HfSnS2Se2 (Cm) by HSE06+D3(BJ) (remark: without LO-TO splitting) → maximum zone-center phonon frequency (no LO-TO splitting) 330 1/cm
TiRuAs (P-62m) by PBEsol (remark: without LO-TO splitting) → maximum zone-center phonon frequency (no LO-TO splitting) 313 1/cm
HgMg5S4Te2 (R3) by r2SCAN (remark: without LO-TO splitting) → maximum zone-center phonon frequency (no LO-TO splitting) 350 1/cm
EuTi2Ir2 (I4/mmm) by PBEsol (remark: without LO-TO splitting) → maximum zone-center phonon frequency (no LO-TO splitting) 295 1/cm
La2TiInO6 (R-3) by PBEsol (remark: without LO-TO splitting) → maximum zone-center phonon frequency (no LO-TO splitting) 644 1/cm
ScBN2 (P2/m) by PET-OMat-S (machine-learned potential) (remark: without LO-TO splitting) → maximum zone-center phonon frequency (no LO-TO splitting) 1056 1/cm
Mg2HgZn5Se8 (P3m1) by HSE06 (remark: without LO-TO splitting) → maximum zone-center phonon frequency (no LO-TO splitting) 334 1/cm
2H-tungsten(IV) sulfide (P6_3/mmc) by GFN1-xTB (tight binding) (remark: doubtful: it relaxed to a cell whose proportions differ from the given one's by over 8%; without LO-TO splitting) → maximum zone-center phonon frequency (no LO-TO splitting) 450 1/cm; vs experiment: highest zone-centre phonon = 438 cm⁻¹ (at 300 K, by infrared reflectance, on a pressed pellet)
Y3RuZn2 (P4/mmm) by rev-vdW-DF2 (remark: without LO-TO splitting) → maximum zone-center phonon frequency (no LO-TO splitting) 195 1/cm
ordered GaP0.8Sb0.2 (R3m), under an applied pressure of 6 GPa by r2SCAN (remark: without LO-TO splitting) → maximum zone-center phonon frequency (no LO-TO splitting) 409 1/cm
Cu5Ga (Cmmm), (001) biaxial strain, ε = -1% by HSE06 (remark: without LO-TO splitting) → maximum zone-center phonon frequency (no LO-TO splitting) 221 1/cm
β-diarsenic tritelluride (R-3m), -1.5% [0001] uniaxial strain by CHGNet 0.3.0+D3(BJ) (machine-learned potential) (remark: without LO-TO splitting) → maximum zone-center phonon frequency (no LO-TO splitting) 194 1/cm; vs experiment: unstrained As2Te3 (R-3m): highest zone-centre phonon = 198.3 cm⁻¹ (powder, 295 K, Raman scattering)
MgSb4O8 (P-1), lattice parameters set to MgBi4O8 values by PBEsol (remark: without LO-TO splitting) → maximum zone-center phonon frequency (no LO-TO splitting) 579 1/cm
ordered Ga0.2Al0.8As (R3m) by PBEsol (remark: without LO-TO splitting) → maximum zone-center phonon frequency (no LO-TO splitting) 380 1/cm
zinc blende aluminium nitride, -3% [110] uniaxial strain by r2SCAN (remark: without LO-TO splitting) → maximum zone-center phonon frequency (no LO-TO splitting) 690 1/cm; vs experiment: AlN (F-43m): highest zone-centre phonon = 646 cm⁻¹ (film, infrared spectroscopic ellipsometry)
LaScC (Pmmn) by PBEsol (remark: without LO-TO splitting) → maximum zone-center phonon frequency (no LO-TO splitting) 442 1/cm
LaPtSb (F-43m) by PET-OMAD-S (machine-learned potential) (remark: without LO-TO splitting) → maximum zone-center phonon frequency (no LO-TO splitting) 148 1/cm
LaAuSn (P6_3mc), (0001) biaxial strain, ε = +1% by PET-OMat-S (machine-learned potential) (remark: without LO-TO splitting) → maximum zone-center phonon frequency (no LO-TO splitting) 141 1/cm
La2GaFeO6 (R-3) by PBEsol (remark: not the ground state; without LO-TO splitting) → maximum zone-center phonon frequency (no LO-TO splitting) 676 1/cm
NaLi2MoF6 (R-3), +3% [0001] uniaxial strain by r2SCAN (remark: without LO-TO splitting) → maximum zone-center phonon frequency (no LO-TO splitting) 527 1/cm
FeCo4Ni (P3m1) by PBEsol (remark: without LO-TO splitting) → maximum zone-center phonon frequency (no LO-TO splitting) 292 1/cm
Y2N (R-3m), lattice parameters set to In2N values by PET-MAD-S 1.6 (machine-learned potential) (remark: without LO-TO splitting) → maximum zone-center phonon frequency (no LO-TO splitting) 446 1/cm
Cd3Hg2Zn3S8 (P3m1) by r2SCAN (remark: without LO-TO splitting) → maximum zone-center phonon frequency (no LO-TO splitting) 335 1/cm
ordered Ga0.2In0.8N (I-4m2), lattice parameters set to ScIn4N5 values by PBEsol (remark: without LO-TO splitting) → maximum zone-center phonon frequency (no LO-TO splitting) 564 1/cm
MgNiSi (P4/nmm) by PBEsol (remark: without LO-TO splitting) → maximum zone-center phonon frequency (no LO-TO splitting) 355 1/cm
ZnCd4S2Se3 (R3m), (0001) biaxial strain, ε = +1% by PET-OMAD-S (machine-learned potential) (remark: without LO-TO splitting) → maximum zone-center phonon frequency (no LO-TO splitting) 288 1/cm
ZrPd3 (Pm-3m) by r2SCAN (remark: without LO-TO splitting) → maximum zone-center phonon frequency (no LO-TO splitting) 196 1/cm
MgNiTh2N4 (Pmm2), applied [001]–[100] shear of +1.5% by r2SCAN (remark: without LO-TO splitting) → maximum zone-center phonon frequency (no LO-TO splitting) 602 1/cm
Na3HF2 (P-3m1) by r2SCAN (remark: without LO-TO splitting) → maximum zone-center phonon frequency (no LO-TO splitting) 910 1/cm
Be2HgZn3O6 (P3m1) by r2SCAN (remark: without LO-TO splitting) → maximum zone-center phonon frequency (no LO-TO splitting) 1008 1/cm
zinc blende copper monobromide by PBEsol (remark: without LO-TO splitting) → maximum zone-center phonon frequency (no LO-TO splitting) 145 1/cm; vs experiment: highest zone-centre phonon = 138 cm⁻¹ (single crystal, 80 K, Raman)
Sc4TiVNi6 (C2/m) by PBEsol (remark: without LO-TO splitting) → maximum zone-center phonon frequency (no LO-TO splitting) 280 1/cm